Crystal & Space group & System & Theory & Remark & Result & expt. \\
\hline
CsRb3Se6 & Cm & -4.5% biaxial strain in the (001) plane, other dimensions held & DFT (PBEsol) & - & hole effective mass (harmonic mean over directions) 1.065 m_e; strain energy E$_{s}$ 20.48 meV/atom; mean in-plane normal stress in the tension-positive convention -2.452 GPa & - \\
hcp Co & P63/mmc & - & revPBE & without LO-TO splitting & highest-frequency Γ mode without LO–TO splitting 218 cm^-1 & - \\
MnFe2Pd4Ni5 & P4mm & -3.6% biaxial strain in the (110) plane & PET-OMat-S (machine-learned potential) & - & strain energy E$_{s}$ 29.03 meV/atom; mean in-plane normal stress in the tension-positive convention -10.90 GPa & - \\
InVC$_{2}$ & R3m, rhombohedral & - & PET-OMat-S (machine-learned potential) & - & incompressibility 133 GPa & - \\
In4CN3 & Pm-3m & on the lattice of Zr4CN3 & DFT (PBEsol) & - & incompressibility 223 GPa & - \\
InGaPAs & R3m & - & MS2 & doubtful: so small a gap may close between the k-points & calculated electronic band gap 0.05 eV & - \\
Mg$_{2}$GeO$_{2}$S$_{2}$ & Cm, monoclinic & +2.4% (001) biaxial strain & DFT (PBEsol) & - & cell volume per atom 15.7 Å³/atom & - \\
Mo$_{2}$Ti$_{2}$Si$_{3}$Ge & Pm, monoclinic & - & DFT (PBE) & - & DOS within ~0.2 eV of E$_{F}$ 0.487 states/eV per atom & - \\
zinc-blende GaSb & F-43m & - & CHGNet 0.3.0+D3(BJ) (machine-learned potential) & without LO-TO splitting & highest-frequency Γ mode without LO–TO splitting 122 cm^-1 & highest zone-centre phonon = 225.6 cm⁻¹ (zinc blende, Raman scattering) \\
MgPbSSe & R3m, rhombohedral & - & DFT (PBE) & - & incompressibility 57 GPa & - \\
Sc2SeTe2 & - & sheet & SevenNet-l3i5 (machine-learned potential) & - & average in-plane Young's modulus of the sheet 44.87 N/m & - \\
Al$_{3}$P$_{2}$Sb & Imm2, orthorhombic & constrained to the Ga$_{3}$P$_{2}$Sb lattice & MS2 & - & calculated E$_{g}$ (direct) 1.073 eV & - \\